LaCuOTe (P4/nmm): calculated and measured properties

Lattice constant c: calculated: DFT-HSE06 9.43 Å; vdW-DF-cx 9.165 Å; HSEsol 9.267 Å; BLYP 9.77 Å; HSE06+D3 9.102 Å; DFT (LDA) 9.057 Å; DFT-r2SCAN 9.376 Å; PBE0 9.423 Å; revPBE 9.551 Å; RPBE 9.598 Å; DFT-PBEsol 9.177 Å; DFT-PBE 9.43 Å; revTPSS 9.174 Å; PBE+D3 9.182 Å | experiment: 9.344 Å; 9.326 Å (single crystal, 153 K, single-crystal X-ray diffraction); 9.342 Å (Rietveld refinement of powder diffraction)
Lattice constant a: calculated: BEEF-vdW 4.213 Å; r²SCAN0 4.175 Å; DFT-PBE 4.189 Å; DFT (LDA) 4.099 Å; DFT-r2SCAN 4.176 Å; PBE0 4.175 Å; DFT-HSE06 4.174 Å; AM05 4.135 Å; r²SCAN+D4 4.165 Å; r²SCANh 4.177 Å; optB86b-vdW 4.167 Å; vdW-DF-cx 4.15 Å; DFT-PBEsol 4.134 Å; BLYP 4.257 Å | experiment: 4.178 Å (single crystal, 153 K, single-crystal X-ray diffraction); 4.181 Å; 4.181 Å (Rietveld refinement of powder diffraction)
Band gap: calculated: MS2 1.20 eV; PBE0 2.91 eV; MS0 1.27 eV; DFT-r2SCAN 1.49 eV; GW (G0W0@r²SCAN) 2.43 eV; PBEsol+U 1.49 eV; DFT (LDA) 1.11 eV; DFT-PBEsol 1.09 eV; vdW-DF-cx 1.13 eV; GW (G0W0@PBE) 2.41 eV; DFT-HSE06 2.24 eV; TASK 1.93 eV; GW (G0W0@HSE06) 2.46 eV; PBE0, on the r²SCAN structure 2.87 eV | experiment: 2.29 eV (powder, 293 K, diffuse reflectance)